compound; space group; system; functional; remark; result; expt.
AgCo2O4; #12; -; HSE; the magnetic order is undecided; magnetization M 0.14 μB/atom; -
TaCo2Zn; #225; -; r²SCAN; -; calculated band-gap energy 0.00 eV; -
LaYIrO5; #12; -; r²SCAN; -; "largest site-resolved magnetic moment 0.44 μ_B; Js 0.10 T; E(lowest non-FM order) − E(FM) 2 meV per magnetic atom"; -
RbCr3O8; #147; -; r²SCAN; -; atomic volume 15.1 A^3/atom; -
YNiO2; #12; -; r2SCAN+U; -; compression modulus 125 GPa; -
MgMo2O7 (magnesium dimolybdate); #14; -; r2SCAN+rVV10; -; formation energy per atom -2.32 eV per atom; -
GaF3 (gallium(III) fluoride); #167; -; r²SCAN; -; formation energy per atom -2.90 eV per atom; formation enthalpy = -1163 kJ/mol (hexagonal)
Sc2IrO5; #9; -; HSE; -; atomic volume 11.4 A^3/atom; -
La9Ni5O19; #42; -; r2SCAN+U; -; "modulus of rigidity (G) 60 GPa; E 157 GPa"; -
Al(AsF6)F2; #2; -; r²SCAN; -; compression modulus 18 GPa; -
FeAlO3; #12; -; r2SCAN+U; -; "ρ_calc 4.30 g/cm3; energy relative to competing phases 63 meV/atom"; -
NiTi7N8; #225; -; r²SCAN; -; "modulus of rigidity (G) 183 GPa; E 453 GPa"; -
La7B; R-3; -; r²SCAN; -; atomic volume 34.7 A^3/atom; -
CoGaAl2; #8; -; r²SCAN; -; atomic volume 14.3 A^3/atom; -
MgTe (magnesium telluride); #129; -; HSE; -; calculated smallest direct gap 2.58 eV; MgTe (F-43m): band gap = 3.6 eV
In4WO5; #14; -; PET-MAD, harmonic, on a structure that the potential relaxed and DFT didn't; -; "MLIP-predicted lowest ω_opt(Γ) (< 0 if imaginary) 8 cm⁻¹; highest Γ-point phonon frequency without LO-TO splitting (machine-learning potential) 907 cm⁻¹; lowest phonon frequency at cell-doubling wavevectors from a machine-learning potential (negative if imaginary) -8 cm⁻¹; largest imaginary phonon frequency from a machine-learning potential (given as negative, 0 if none) -8 cm⁻¹; MLIP maximum phonon frequency 907 cm⁻¹"; -
BaFeZnAs2; #129; -; revTPSS; -; magnetization M 0.00 μB/atom; -
ZrTi3Mn4Fe4; #115; (201) slab; r²SCAN; -; surface energy γ 2.38 J m-2; -
PtO(OH)2; #19; -; r²SCAN; the magnetic order is undecided; magnetization M 0.07 μB/atom; -
LaMn2P2; I4/mmm; -; r²SCAN; -; magnetization M 0.00 μB/atom; -
NaCaY2Mn2Zr2O12; #1; -; r²SCAN; -; atomic volume 11.7 A^3/atom; -
Zn3Fe2GeS8; P-421c; -; r²SCAN; -; magnetization M 0.00 μB/atom; -
Ti2GeO5; #14; -; r2SCAN+U; -; "ρ_calc 3.99 g/cm3; energy relative to competing phases 47 meV/atom"; -
Fe4CoPd3Al8; I4/mmm; -; r2SCAN+rVV10; -; atomic volume 12.9 A^3/atom; -